Simulation summary

Task: estimate the PBE0 result for the (10-11) surface of ilmenite potassium metaantimonate (18.2 Å slab).
Answer: computed smallest direct gap 5.039 eV

Task: estimate the HSE06@PBE result for the (11-20) surface of ordered Mg0.5Zn0.5Te (space group P3m1) (11.0 Å slab).
Answer: computed smallest direct gap 2.911 eV

Measurements on WS2 (P63/mmc) find a smallest direct gap of 1.97 eV (spectroscopic ellipsometry).
Q: What does LDA give for tungstenite (tungsten disulfide) (space group P63/mmc)?
A: The computed smallest direct gap is 1.884 eV.

Q: What does HSE06 give for the (10-10) surface of 4H-germanium (3.5 Å film with H-terminated surfaces)?
A: The computed smallest direct gap is 2.423 eV.

Q: What does PW91 give for the (11-20) surface of Ga2AlP2As (space group P3m1) (7.8 Å slab)?
A: The computed smallest direct gap is 1.488 eV.

Q: What does PBEsol give for the (001) surface of monoclinic silver carbonate (14.8 Å slab)?
A: The computed smallest direct gap is 0.843 eV.

Experimentally, bulk HfO2 (monoclinic, P21/c) has a smallest direct gap of 5.61 eV (powder, 300 K, diffuse reflectance).
Q: What does HSE06@PBE give for the (100) surface of rutile HfO2 (space group P42/mnm) (9.7 Å film)?
A: The computed smallest direct gap is 6.070 eV.

Q: What does r2SCAN0 give for Na2LiRh3O6 (space group C2/m)?
A: The computed smallest direct gap is 4.604 eV.

In the lab, bulk As2O3 (monoclinic, P21/c) shows a band gap of 4.0 eV.
Q: What does HSE06@PBE give for an atomically thin sheet of claudetite (arsenic(III) oxide) (1 layer thick)?
A: The computed smallest direct gap is 5.543 eV.

Experimentally, bulk ZnSnO3 (R-3) has a band gap of 3.7 eV (powder, optical absorption).
Q: What does PBEsol give for the (100) surface of zinc metastannate (space group C2/m) (6.3 Å slab)?
A: The computed smallest direct gap is 0.534 eV.

Q: What does HSE06@PBE give for the (11-20) surface of cesium hexafluoroantimonate (space group R-3) (3.8 Å slab)?
A: The computed smallest direct gap is 8.136 eV.

Task: estimate the HSE06@PBE result for the (11-20) surface of ordered CdS0.5Se0.5 (space group P3m1) (4.3 Å slab).
Answer: computed smallest direct gap 3.063 eV

Task: estimate the PBE0@PBE result for gamma-lithium aluminum oxide.
Answer: computed smallest direct gap 7.205 eV

Task: estimate the HSE06@PBE result for a (110)-cut slab of lead selenide (approximately 9 Å thick).
Answer: computed smallest direct gap 1.635 eV

Experimentally, bulk PbF2 (cubic, Fm-3m) has a band gap of 5.0 eV.
Task: estimate the HSE06@PBE result for the (010) surface of α-PbF2 (space group Pnma) (7.7 Å film).
Answer: computed smallest direct gap 5.740 eV

Q: What does HSE06@PBE give for a (11-20)-cut slab of yttrium orthoaluminate (about 8 Å thick, orientation given in the ordered crystal's axes, with selenium in place of the outermost oxygen)?
A: The computed smallest direct gap is 3.804 eV.